According to PBE, In3Al2As4Sb (space group R3m) has a lattice parameter a of 4.303 angstrom, a c-axis lattice parameter of 53.06 angstrom, a mass density of 4.801 g cm⁻³ and a ⟨d_NN⟩ of 2.602 angstrom. At the PBE level, TiVO3 (space group R-3, no. 148) shows a lattice parameter a of 5.052 angstrom, a c-axis lattice parameter of 14.05 angstrom, a mass density of 4.708 g cm⁻³ and a ⟨d_NN⟩ of 1.961 angstrom. According to PBE, MgPb2S2Se (space group Immm, no. 71) (-1.2% (001) biaxial strain) has a lattice parameter a of 4.021 angstrom, a unit cell dimension b of 5.818 angstrom, a c-axis lattice parameter of 12.61 angstrom, a mass density of 6.551 g cm⁻³, a ⟨d_NN⟩ of 2.804 angstrom and a shortest Mg–X distance (X in the first shell) of 2.679 angstrom. At the r2SCAN level, PtPdGeSi (space group Pm) (+1.6% uniaxial strain along [100]) shows a lattice parameter a of 5.763 angstrom, a unit cell dimension b of 3.571 angstrom, a c-axis lattice parameter of 6.113 angstrom, a mass density of 10.62 g cm⁻³, a ⟨d_NN⟩ of 2.452 angstrom and a shortest Ge–X distance (X in the first shell) of 2.502 angstrom. At the PBE level, Ga4Al2N5P (space group P3m1) (+2.4% biaxial strain in the (0001) plane) shows a lattice parameter a of 3.361 angstrom, a c-axis lattice parameter of 16.06 angstrom, a mass density of 4.585 g cm⁻³, a ⟨d_NN⟩ of 1.984 angstrom, a shortest P–X distance (X in the first shell) of 2.235 angstrom and a longest P–neighbour distance in the first coordination sphere of 2.395 angstrom. At the PBEsol level, InAl3N3As (space group P3m1) (+2% biaxial strain in the (0001) plane) shows a lattice parameter a of 3.447 angstrom, a c-axis lattice parameter of 11.34 angstrom, a mass density of 4.450 g cm⁻³, a ⟨d_NN⟩ of 2.008 angstrom, a shortest In–X distance (X in the first shell) of 2.137 angstrom and a longest In–neighbour distance in the first coordination sphere of 2.221 angstrom. According to PBE, Ag2NiSn (space group Pm, no. 6) (+3.6% (001) biaxial strain) has a lattice parameter a of 5.766 angstrom, a unit cell dimension b of 4.654 angstrom, a c-axis lattice parameter of 5.444 angstrom, a mass density of 9.009 g cm⁻³, a ⟨d_NN⟩ of 2.666 angstrom and a shortest Sn–X distance (X in the first shell) of 2.565 angstrom. In the lab, unstrained Zr0.5Ti0.5O2 (orthorhombic, Pbcn) shows a density of 5.06 g/cm³. According to PBE, ordered Zr0.5Ti0.5O2 (space group Cmmm, no. 65) (-2.4% (100) biaxial strain) has a lattice parameter a of 6.783 angstrom, a unit cell dimension b of 6.617 angstrom, a c-axis lattice parameter of 3.058 angstrom, a mass density of 4.915 g cm⁻³, a ⟨d_NN⟩ of 1.990 angstrom and a shortest O–X distance (X in the first shell) of 1.965 angstrom. At the PBE+U level, Co2AlF9 (space group C2) shows a lattice parameter a of 9.241 angstrom, a unit cell dimension b of 5.325 angstrom, a c-axis lattice parameter of 6.532 angstrom and an angle between the a and c axes of the conventional cell of 90.30 deg. Experiment gives MgSiO3 (Pbcn) a = 9.25, b = 8.74, c = 5.32 Å (diffraction, on the paper's own axes). Experiment gives unstrained MgSiO3 (protoenstatite, Pbcn) a density of 3.1 g/cm³ (theoretical (X-ray) density). According to LDA, protoenstatite (MgSiO3) (-1.5% (010) biaxial strain) has a lattice parameter a of 9.071 angstrom, a unit cell dimension b of 8.751 angstrom, a c-axis lattice parameter of 5.202 angstrom, a mass density of 3.230 g cm⁻³, a ⟨d_NN⟩ of 1.689 angstrom and a shortest Mg–X distance (X in the first shell) of 1.981 angstrom. According to PBE, Pb2TiSnO6 (space group Fm-3m) has a lattice parameter a of 8.095 angstrom, a mass density of 8.478 g cm⁻³, a ⟨d_NN⟩ of 2.162 angstrom, a shortest Pb–X distance (X in the first shell) of 2.862 angstrom and a longest Pb–neighbour distance in the first coordination sphere of 2.862 angstrom. According to PBE, CaSrZr2O6 (space group P4/mmm, no. 123) (P = 3 GPa) has a lattice parameter a of 4.131 angstrom, a c-axis lattice parameter of 8.260 angstrom, a mass density of 4.785 g cm⁻³, a ⟨d_NN⟩ of 2.230 angstrom and an average Zr-site bond length (6 nearest neighbors) of 2.065 angstrom. According to PBEsol, Ag3Cu5O4 (space group Cm) (+1.6% uniaxial strain along [001]) has a lattice parameter a of 6.227 angstrom, a unit cell dimension b of 5.937 angstrom, a c-axis lattice parameter of 9.318 angstrom, a mass density of 6.925 g cm⁻³, a ⟨d_NN⟩ of 1.887 angstrom and a shortest O–X distance (X in the first shell) of 1.801 angstrom. According to r2SCAN, Ta4WMo3N8 (space group C2/m, no. 12) (+1.5% (010) biaxial strain) has a lattice parameter a of 11.75 angstrom, a unit cell dimension b of 5.767 angstrom, a c-axis lattice parameter of 5.006 angstrom, a mass density of 12.80 g cm⁻³, a ⟨d_NN⟩ of 2.209 angstrom and a shortest Mo–X distance (X in the first shell) of 2.218 angstrom. At the PBEsol level, CoNiSi4 (space group R-3m, no. 166) shows a lattice parameter a of 3.769 angstrom, a c-axis lattice parameter of 18.51 angstrom, a mass density of 5.032 g cm⁻³, a ⟨d_NN⟩ of 2.291 angstrom, a shortest Ni–X distance (X in the first shell) of 2.321 angstrom and a longest Ni–neighbour distance in the first coordination sphere of 2.347 angstrom. At the PBEsol level, Ga3PAsSb (space group P3m1) shows a lattice parameter a of 4.057 angstrom, a c-axis lattice parameter of 9.965 angstrom, a mass density of 5.105 g cm⁻³, a ⟨d_NN⟩ of 2.434 angstrom, a shortest Ga–X distance (X in the first shell) of 2.363 angstrom and a longest Ga–neighbour distance in the first coordination sphere of 2.643 angstrom. According to PBE, Ba2BiTaO6 (space group R-3, no. 148) (-1% (0001) biaxial strain) has a lattice parameter a of 6.087 angstrom, a c-axis lattice parameter of 15.00 angstrom, a mass density of 7.873 g cm⁻³, a ⟨d_NN⟩ of 2.187 angstrom, a shortest O–X distance (X in the first shell) of 2.010 angstrom and a longest O–neighbour distance in the first coordination sphere of 2.010 angstrom. Experiment gives unstrained PbSnO3 (phase not stated) a density of 8.1 g/cm³. At the PBE level, PbSnO3 (space group Amm2) (+1.5% biaxial strain in the (010) plane) shows a lattice parameter a of 4.181 angstrom, a unit cell dimension b of 5.793 angstrom, a c-axis lattice parameter of 5.998 angstrom, a mass density of 8.547 g cm⁻³, a ⟨d_NN⟩ of 2.128 angstrom and a shortest Pb–X distance (X in the first shell) of 2.402 angstrom. At the PBE level, W2MoO9 (space group Cmmm, no. 65) shows a lattice parameter a of 7.460 angstrom, a unit cell dimension b of 12.89 angstrom, a c-axis lattice parameter of 3.829 angstrom, a mass density of 5.480 g cm⁻³, a ⟨d_NN⟩ of 1.915 angstrom and a shortest O–X distance (X in the first shell) of 1.912 angstrom. When Zr3GeO8 (I-42m) is measured, a = 5.005, c = 10.452 Å (diffraction). At the PBE level, Zr3GeO8 (space group I-42m) shows a lattice parameter a of 5.049 angstrom, a c-axis lattice parameter of 10.58 angstrom, a mass density of 5.838 g cm⁻³ and a ⟨d_NN⟩ of 1.962 angstrom. At the PBEsol level, KEuPd5Cu5 (space group Cmm2, no. 35) shows a lattice parameter a of 5.414 angstrom, a unit cell dimension b of 9.054 angstrom, a c-axis lattice parameter of 8.093 angstrom, a mass density of 8.714 g cm⁻³ and a ⟨d_NN⟩ of 2.593 angstrom. According to rev-vdW-DF2, HfSnS3Se (space group P3m1, no. 156) (-1.2% axial strain in the [1-100] direction) has a lattice parameter a of 3.654 angstrom, a c-axis lattice parameter of 11.94 angstrom, a mass density of 5.639 g cm⁻³, a ⟨d_NN⟩ of 2.578 angstrom, a shortest S–X distance (X in the first shell) of 2.538 angstrom and a longest S–neighbour distance in the first coordination sphere of 2.594 angstrom. Experimentally, unstrained SiC (21R, R3m) has a = 3.08, c = 52.89 Å. Experimentally, unstrained SiC (6H, P63mc) has a density of 3.211 g/cm³ (300 K). At the PBEsol level, 21R-SiC (space group R3m) (+4.5% uniaxial strain along [1-100]) shows a lattice parameter a of 3.179 angstrom, a c-axis lattice parameter of 52.68 angstrom, a mass density of 3.115 g cm⁻³, a ⟨d_NN⟩ of 1.893 angstrom, a shortest Si–X distance (X in the first shell) of 1.891 angstrom and a longest Si–neighbour distance in the first coordination sphere of 1.940 angstrom. According to PBEsol, Ga5AlN6 (space group P3m1) (-1% uniaxial strain along [11-20]) has a lattice parameter a of 3.169 angstrom, a c-axis lattice parameter of 15.49 angstrom, a mass density of 5.702 g cm⁻³, a ⟨d_NN⟩ of 1.926 angstrom, a shortest N–X distance (X in the first shell) of 1.895 angstrom and a longest N–neighbour distance in the first coordination sphere of 1.957 angstrom.